DFT results

| Crystal | Space group | Case | Functional | Remark | Result | observed |
|---|---|---|---|---|---|---|
| In1 O8 W2 Y1 | P-3m1, No. 164 | - | v2-sregTM | doubtful | electron effective mass 1.25 m_e | - |
| Hf1 La2 N1 | Immm, No. 71 | - | PBEsol | - | bulk modulus 48 GPa | - |
| ordered K₀.₂₅Rb₀.₇₅ClF | Amm2, No. 38 | +1.8% [001]/[100] shear strain | HSE06 | - | mean distance to the nearest neighbour 2.420 Å; shortest distance from Cl to its first shell of neighbours 2.037 Å; longest distance from Cl to its first shell of neighbours 2.504 Å | - |
| ClF | P21/c | - | r2SCAN+D3(BJ) | - | lowest optical phonon at the zone centre (negative if imaginary) 52.28 cm⁻¹ | - |
| Au2 In1 Si3 | P-4m2, No. 115 | - | r²SCAN | - | calculated band gap 0.00 eV | - |
| Hf1 Se4 Sn1 | P2/m, No. 10 | same cell size and shape as HfTiSe₄ | r²SCAN | - | density of states within about 0.2 eV of the Fermi level 0.136 states/eV per atom | - |
| Cs4 F5 In1 | I4, No. 79 | - | LDA | doubtful: it includes the strain energy of another functional's geometry | formation energy -2.63 eV/atom | - |
| scandium tantalate (ScTaO₄) | C2/c, No. 15 | -1.2% equibiaxial strain in (001) | HSE06 | without LO-TO splitting | highest zone-center phonon 844 cm-1 | - |
| ordered Ga₀.₅Al₀.₅P₀.₅As₀.₅ | R3m, No. 160 | - | GFN1-xTB (tight binding) | - | volume 22.2 Å³/atom | - |
| Nb1 W3 | Immm, No. 71 | - | r²SCAN | - | density of states within about 0.2 eV of the Fermi level 0.373 states/eV per atom; shear modulus (Hill average) 124.8 GPa; Young's modulus (Hill average) 326.2 GPa; energy relative to the Fm-3m structure 9.19 meV/atom; Poisson's ratio (Hill average) 0.307; longitudinal speed of sound in a polycrystal 5.236 km/s | - |
| Pd1 Ru1 Zr2 | Fm-3m, No. 225 | - | PBEsol | - | bulk modulus 175 GPa | - |
| Ga1 Ge1 Mn1 | P4/nmm, No. 129 | under uniaxial strain of -2.4% in the [100] direction, other dimensions fixed | LDA+SOC | - | magnetic moment 0.65 μB/atom | unstrained Ga1 Ge1 Mn1 (Cu2Sb type, P4/nmm): saturation moment per atom = 0.553 μB |
| Pb1 Rb2 Se4 Sn1 Sr1 | Cm, No. 8 | - | r²SCAN | - | mean distance from Sn to its 3 nearest neighbours 2.719 Å; mean distance from Pb to its 3 nearest neighbours 2.828 Å | - |
| Ba2Mg2Sb2O | P63/mmc | - | r2SCAN+D4 | - | calculated band gap 1.21 eV | - |
| Al1 F6 Y1 | Fm-3m, No. 225 | - | r2SCAN+rVV10 | doubtful | hole mass (harmonic mean over directions) 3.834 m_e | - |
| Sc2TiPt3 | Immm | - | r²SCAN | without LO-TO splitting | highest zone-center phonon 270 cm-1 | - |
| Ca3 Mg1 | P-6m2, No. 187 | - | r²SCAN | - | resistivity times mean free path, ρλ (along c) 12.98 10⁻¹⁶ Ω m² | - |
| Au3 Fe6 Ir2 Rh1 | C2/m, No. 12 | - | r²SCAN | - | density 13.84 g/cm³; mean distance to the nearest neighbour 2.626 Å; lattice constant a 9.212 Å; lattice constant b 5.537 Å; lattice constant c 6.658 Å; β of the conventional cell 93.02 ° | - |
| ruthenium aluminide (RuAl) | P4/mmm, No. 123 | - | MACE-MPA-0 (machine-learned potential) | - | formation energy -0.67 eV/atom | RuAl (Pm-3m): formation enthalpy = -109 kJ/mol (calorimetry) |
| Al3 N2 P1 | Imm2, No. 44 | +1.6% biaxial strain in (001), no Poisson relaxation | HSE06 | - | calculated band gap 0.66 eV | - |
| Hg4BeS4Se | R3m | - | PBEsol | without LO-TO splitting | highest zone-center phonon 589 cm-1 | - |
| Al2 Cu1 Ti1 | I-4m2, No. 119 | - | PBEsol | without LO-TO splitting | highest zone-center phonon 358 cm-1 | - |
| Cl2 Fe2 O1 S2 Sr2 | I4/mmm, No. 139 | -1% uniaxial deformation along [001] | r²SCAN | - | density of states within about 0.2 eV of the Fermi level 0.337 states/eV per atom; spin polarisation near the Fermi level -99.06 %; largest spin moment on one atom 3.505 μB; energy relative to the unstrained cell 0.525 meV/atom; uniaxial stress, positive in tension -0.878 GPa | - |
| 3R-indium monoselenide | - | +4.5% [1-100]/[0001] shear strain | PBEsol+D3 | without LO-TO splitting | highest zone-center phonon 235 cm-1 | unstrained InSe (gamma (layered), R3m): highest zone-centre phonon = 227 cm⁻¹ (Raman) |
| Al3 Hf2 Ru1 | R-3m, No. 166 | - | r²SCAN | - | resistivity times mean free path, ρλ (along c) 10.73 10⁻¹⁶ Ω m² | - |
| Hf1 S1 Te1 | C2/m, No. 12 | - | r²SCAN | doubtful: it includes the strain energy of another functional's geometry | formation energy -1.38 eV/atom | - |
| Al2 Ba1 Hg2 Mg1 | P-3m1, No. 164 | - | BEEF-vdW | - | volume 26.0 Å³/atom | - |
| O6 Sc2 Sr1 Ti1 | P-3m1, No. 164 | same cell size and shape as SrSc₂HfO₆ | PBEsol+DMFT | - | largest lasting moment of a d shell in the paramagnet 0.000 μB; largest instantaneous moment of a d shell 1.139 μB | - |
| B4P2AsSb | Pmm2 | at 20 GPa | r²SCAN | - | calculated band gap 0.68 eV | - |
| calcium selenide (CaSe) | P6₃/mmc, No. 194 | - | WC | - | volume 25.7 Å³/atom | - |
| C1 Cr1 V1 | P3m1, No. 156 | same cell size and shape as HfCrC | PBEsol | without LO-TO splitting | highest zone-center phonon 612 cm-1 | - |
| Ni1 Ru1 | P3m1, No. 156 | - | LDA | doubtful: it includes the strain energy of another functional's geometry | formation energy 0.17 eV/atom | - |